1. TlBaO2Br (Cmcm): an optimally tuned hybrid with spin-orbit coupling calculated band gap Eg 1.58 eV
2. CsLiSO4 (P31c): HSE06 hybrid DFT calculated band gap Eg 7.25 eV
3. HfTaGa₆ (Fm3̄m), ISPIN = 1: GGA-PBE calculated band gap Eg 0.00 eV
4. Y₂MgO₂Br₄ (P2₁/m): r2SCAN meta-GGA calculated band gap Eg 4.61 eV
5. LaPd (Pnma): r2SCAN meta-GGA calculated band gap Eg 0.00 eV
6. SiBr₂F₂ (Fdd2): rev-vdW-DF2 calculated band gap Eg 4.54 eV
7. SrCuFeF7 (C2/c): HSE06 hybrid DFT calculated band gap Eg 4.33 eV
8. K₄Ac₇Cl₂₅ (Pm): HSEsol calculated band gap Eg 5.93 eV
9. Cs₂AuICl₆ (C2/m): r2SCAN+rVV10 calculated band gap Eg 1.32 eV
10. Hg₂Al₄Po₃Te₅ (Pm): HSE06 hybrid DFT calculated band gap Eg 1.86 eV
11. TlBr (R3̄): HSE06 hybrid DFT calculated band gap Eg 2.94 eV; vs expt.: TlBr (CsCl type, Pm-3m): band gap = 2.68 eV
12. (H₂SO₄)₂(N₃S₄)(HSO₄) (P1): r2SCAN+D4 calculated band gap Eg 2.90 eV
13. CaTi₄O₉ (P4): r2SCAN meta-GGA calculated band gap Eg 1.32 eV
14. Na₂MnF₄ (P3̄): r2SCAN meta-GGA calculated band gap Eg 2.76 eV
15. CuMn(PO₄)₂ (P1̄): r2SCAN meta-GGA calculated band gap Eg 0.88 eV
16. CuHgSeCl (Pbam): HSE06 hybrid DFT calculated band gap Eg 1.59 eV
17. PNCl₂ (Pna2₁): HSE06 hybrid DFT calculated band gap Eg 5.85 eV
18. LaMgIr₃Si (P6̄m2): r2SCAN meta-GGA calculated band gap Eg 0.00 eV
19. CsInGa₂ (Imm2): r2SCAN meta-GGA calculated band gap Eg 0.28 eV
20. witherite (BaCO₃): PBE0 calculated band gap Eg 7.07 eV
21. Cs₂PtI₆ (Fm3̄m): HSE06 hybrid DFT calculated band gap Eg 1.15 eV; vs expt.: optical gap = 1.3 eV (powder, UV-vis-NIR with integrating sphere)
22. NiBi3 (Pnma): r2SCAN+rVV10 calculated band gap Eg 0.00 eV; vs expt.: band gap = 0 eV (a metal, no gap)
23. BiCuSeCl₂ (Pnma): HSE06 hybrid DFT calculated band gap Eg 1.79 eV; vs expt.: band gap = 1.33 eV (powder, 300 K, diffuse reflectance)
24. TlNO₂ (P3₁21): GGA-PBEsol calculated band gap Eg 1.35 eV